DFT results

| formula | space group | case | functional | result | expt. |
|---|---|---|---|---|---|
| AuCo2NiPt4 | P4mm, no. 99 | - | r²SCAN | DOS near EF (about ±0.2 eV) 0.817 states/eV per atom; degree of spin polarisation around EF -60.76 %; largest atomic spin magnetic moment 2.199 Bohr magnetons | - |
| C4TaV2W | C2/m, no. 12 | - | vdW-DF3-opt1 | DOS near EF (about ±0.2 eV) 0.439 states/eV per atom | - |
| CoY | Cmcm, no. 63 | -2% axial strain in the [100] direction | GGA-PBEsol | DOS near EF (about ±0.2 eV) 0.909 states/eV per atom; mean Fermi velocity ⟨vF⟩ 1.739 10⁵ m/s; energy relative to the unstrained structure 1.384 meV/atom; axial stress under uniaxial loading (tensile positive) -1.169 GPa | - |
| Co5Mo | Cmmm, no. 65 | cell parameters taken from FeCo5 | HSE | DOS near EF (about ±0.2 eV) 0.411 states/eV per atom; degree of spin polarisation around EF 0.49 %; largest atomic spin magnetic moment 2.102 Bohr magnetons | - |
| Mo2Ta2W3 | R-3m, no. 166 | -2% isotropic strain within the (0001) plane | HSE | DOS near EF (about ±0.2 eV) 0.249 states/eV per atom; energy relative to the unstrained structure 17.19 meV/atom; mean biaxial stress (tension positive) -8.421 GPa | - |
| Cd3SeSnTe3 | R3m, no. 160 | - | r²SCAN | DOS near EF (about ±0.2 eV) 0.145 states/eV per atom | - |
| Ca2Rh | I4/mmm, no. 139 | - | r²SCAN | DOS near EF (about ±0.2 eV) 0.502 states/eV per atom; relative total energy (Fm-3m phase taken as zero) -76.15 meV/atom | - |
| Ta3NbW2Ag2 | Pmm2 | at 3 GPa | r2SCAN+D3(BJ) | DOS near EF (about ±0.2 eV) 0.785 states/eV per atom | - |
| BiO3Ru | Pm-3m, no. 221 | - | BEEF-vdW | DOS near EF (about ±0.2 eV) 0.724 states/eV per atom; degree of spin polarisation around EF -56.22 %; largest atomic spin magnetic moment 0.837 Bohr magnetons | - |
| 1T-NbSe2 | P-3m1 | +1.2% uniaxial strain along [11-20] | r2SCAN+rVV10 | DOS near EF (about ±0.2 eV) 0.612 states/eV per atom; mean Fermi velocity ⟨vF⟩ 4.467 10⁵ m/s; energy relative to the unstrained structure 1.142 meV/atom; axial stress under uniaxial loading (tensile positive) 1.397 GPa | - |
| ReS2Se2W | P-6m2, no. 187 | - | rev-vdW-DF2 | DOS near EF (about ±0.2 eV) 0.477 states/eV per atom | - |
| AuRh3 | Pm-3m, no. 221 | - | WC | DOS near EF (about ±0.2 eV) 1.998 states/eV per atom; mean Fermi velocity ⟨vF⟩ 2.850 10⁵ m/s | - |
| Ag6CdGa | P4/mmm | on the lattice of Ag6ZnGa | r2SCAN+SOC | DOS near EF (about ±0.2 eV) 0.294 states/eV per atom | - |
| CuS2SeSi | C2/m, no. 12 | +2.4% isotropic strain within the (001) plane | EV93 | DOS near EF (about ±0.2 eV) 0.665 states/eV per atom | - |
| AlNi2V | P4/mmm, no. 123 | +1% isotropic strain within the (001) plane | HISS | DOS near EF (about ±0.2 eV) 0.498 states/eV per atom; mean Fermi velocity ⟨vF⟩ 4.253 10⁵ m/s; energy relative to the unstrained structure 2.200 meV/atom; mean biaxial stress (tension positive) 3.158 GPa | - |
| Ti2Cr | I4/mmm | - | r²SCAN | DOS near EF (about ±0.2 eV) 1.573 states/eV per atom; mean Fermi velocity ⟨vF⟩ 2.550 10⁵ m/s | - |
| BiCr2Te6 | P-31m, no. 162 | - | SCAN+rVV10 | DOS near EF (about ±0.2 eV) 0.504 states/eV per atom; degree of spin polarisation around EF 10.95 %; largest atomic spin magnetic moment 3.035 Bohr magnetons | - |
| Ge2Te3 | P-31m, no. 162 | +1.5% axial strain in the [0001] direction | TASK | DOS near EF (about ±0.2 eV) 0.325 states/eV per atom | - |
| Ag2CuO | C2/m, no. 12 | - | GGA-PBEsol | DOS near EF (about ±0.2 eV) 0.259 states/eV per atom | - |
| C4Si3Ta | Amm2, no. 38 | - | r²SCAN | DOS near EF (about ±0.2 eV) 0.235 states/eV per atom | - |
| CaGaIrSn | Cmc21, no. 36 | - | r²SCAN | DOS near EF (about ±0.2 eV) 0.449 states/eV per atom | - |
| Cd5SSe3Te | I4mm, no. 107 | - | r²SCAN | DOS near EF (about ±0.2 eV) 0.089 states/eV per atom | - |
| tricopper germanide (Cu3Ge) | Pm-3m, no. 221 | [001]–[110] shear strain: +0.75% | r²SCAN | DOS near EF (about ±0.2 eV) 0.296 states/eV per atom; mean Fermi velocity ⟨vF⟩ 10.35 10⁵ m/s; energy relative to the unstrained structure 0.148 meV/atom; shear component of the stress tensor 0.524 GPa | - |
| CoCu2In2PtZr2 | P-4m2, no. 115 | - | GGA-PBEsol | DOS near EF (about ±0.2 eV) 0.685 states/eV per atom; degree of spin polarisation around EF -5.53 %; isotropic shear modulus μ (Hill approximation) 46.37 GPa; Young's modulus (Voigt–Reuss–Hill average) 126.5 GPa; elastic stiffness coefficient c11 232.2 GPa; elastic stiffness coefficient c12 87.60 GPa | - |
| CrNb6 | C2/m, no. 12 | +3% isotropic strain within the (010) plane | r²SCAN | DOS near EF (about ±0.2 eV) 1.154 states/eV per atom; energy relative to the unstrained structure 18.17 meV/atom; mean biaxial stress (tension positive) 5.997 GPa | - |
| FeGa5Ru4 | P4/mmm, no. 123 | - | MGGAC | DOS near EF (about ±0.2 eV) 0.618 states/eV per atom; largest atomic spin magnetic moment 2.435 Bohr magnetons | - |
| Au3Cd | I4/mmm | on the lattice of Au3In | r²SCAN | DOS near EF (about ±0.2 eV) 0.278 states/eV per atom; mean Fermi velocity ⟨vF⟩ 13.89 10⁵ m/s | - |
| Br3ClI2Rb2W | Fmm2, no. 42 | +1% axial strain in the [100] direction | r²SCAN | DOS near EF (about ±0.2 eV) 1.171 states/eV per atom | - |
| manganese(IV) oxide (MnO2) | Pnnm, no. 58 | +1% isotropic strain within the (001) plane | GGA-PBEsol | DOS near EF (about ±0.2 eV) 0.256 states/eV per atom; largest atomic spin magnetic moment 2.426 Bohr magnetons; energy relative to the unstrained structure 2.241 meV/atom; mean biaxial stress (tension positive) 4.276 GPa | unstrained MnO2 (rutile, P42/mnm): ordered moment 2.34 μB (for Mn, neutron scattering) |
| AsBa2Cu2F2Sb | P4mm, no. 99 | +2.4% isotropic strain within the (001) plane | GGA-PBEsol | DOS near EF (about ±0.2 eV) 0.339 states/eV per atom; mean biaxial stress (tension positive) 1.738 GPa | - |
| Zr3Ir2RhGa3 | P-62m | - | r²SCAN | DOS near EF (about ±0.2 eV) 0.472 states/eV per atom | - |
| GeSc5Te4 | I4/m, no. 87 | [100]–[001] shear strain: +1.5% | GGA-PBEsol | DOS near EF (about ±0.2 eV) 0.614 states/eV per atom; energy relative to the unstrained structure 0.439 meV/atom; shear component of the stress tensor 0.390 GPa | - |